According to HSE06, HgPt$_{3}$O$_{6}$ in Cmmm has a Heyd–Scuseria–Ernzerhof (HSE06) bulk modulus B of 229.9 GPa, a modulus of rigidity from HSE06 of 80 GPa and an E (HSE06) of 216 GPa.

According to HSE06, wurtzite cadmium selenide in P6$_{3}$mc has a Heyd–Scuseria–Ernzerhof (HSE06) bulk modulus B of 50 GPa, a modulus of rigidity from HSE06 of 16 GPa and an E (HSE06) of 44 GPa. Measurements on it find a bulk modulus of 53 GPa, a shear modulus of 15.29 GPa (polycrystal, 295 K, from pulse-echo speeds of sound) and a Young's modulus of 50 GPa.

At the HSE06+D3 level, kesterite CZTS shows a Heyd–Scuseria–Ernzerhof (HSE06) bulk modulus B of 81 GPa, a modulus of rigidity from HSE06 of 31 GPa, an E (HSE06) of 83 GPa, an average sound speed v$_{avg}$ of 2.878 km s⁻¹ and a modulus of rigidity for the most compliant shear plane and direction of 18.0 GPa. As measured, Cu2ZnSnS4 (I-4) has a bulk modulus of 74 GPa (ordered kesterite, 300 K, high-pressure powder XRD).

According to HSE06, Bi$_{2}$GeO$_{5}$ in Cmc2$_{1}$ has a Heyd–Scuseria–Ernzerhof (HSE06) bulk modulus B of 53 GPa, a modulus of rigidity from HSE06 of 44 GPa and an E (HSE06) of 103 GPa.